DFT results

Zr2SSeTe2 (P3m1), -1% uniaxial strain along [11-20] / r2SCAN+D3(BJ) / atomic volume: 27.4 Å3/atom
zinc-blende CdSe (F-43m) / PET-OMat-S (machine-learned potential) / atomic volume: 29.9 Å3/atom; vs observed: CdSe (P63mc): volume 28.05 Å³/atom (diffraction)
theta-MnN / GGA-PBEsol / atomic volume: 8.5 Å3/atom
P4Te3 (R-3m), at 1.5 GPa / rVV10 / atomic volume: 23.4 Å3/atom
B1 CdO, -2.25% biaxial strain in the (110) plane / optB88-vdW / atomic volume: 13.2 Å3/atom; vs observed: unstrained CdO (Fm-3m): volume 12.94 Å³/atom (diffraction)
RbNaLi2S2 (P4mm) / r²SCAN / atomic volume: 21.9 Å3/atom
Sn₂SiC (P3m1, #156) / LDA / atomic volume: 20.3 Å3/atom
BiNbO₄ (Cmc2₁, #36) / HSE / atomic volume: 14.0 Å3/atom; vs observed: BiNbO4 (P-1): volume 13.55 Å³/atom (diffraction)
Pb6HgSe7 (I4/mmm) / GGA-PBEsol / atomic volume: 27.7 Å3/atom
Ge₃SeTe₂ (C2/c, #15) / r²SCAN / atomic volume: 25.2 Å3/atom
MoPt2-type VPt₂, -1.5% biaxial strain in the (010) plane / rev-vdW-DF2 / atomic volume: 14.3 Å3/atom; vs observed: unstrained VPt2 (Immm): volume 14.39 Å³/atom (diffraction)
AlAsSiO (P4/nmm, #129) / r²SCAN / atomic volume: 16.1 Å3/atom
Mg₃ZnO₄ (C2/m, #12), at 3 GPa / rigid-ion Morse (force field) / atomic volume: 9.3 Å3/atom
K2PtS2 (Cmc21), at 2 GPa / r²SCAN / atomic volume: 23.7 Å3/atom; vs observed: K2PtS2 (Immm) at ambient pressure: volume 23.82 Å³/atom (diffraction)
BaSr₂Tl₃S₃Cl₃ (Cm, #8) / GGA-PBEsol / atomic volume: 30.9 Å3/atom
TiVMoRu (F4̄3m, #216) / optB88-vdW / atomic volume: 14.5 Å3/atom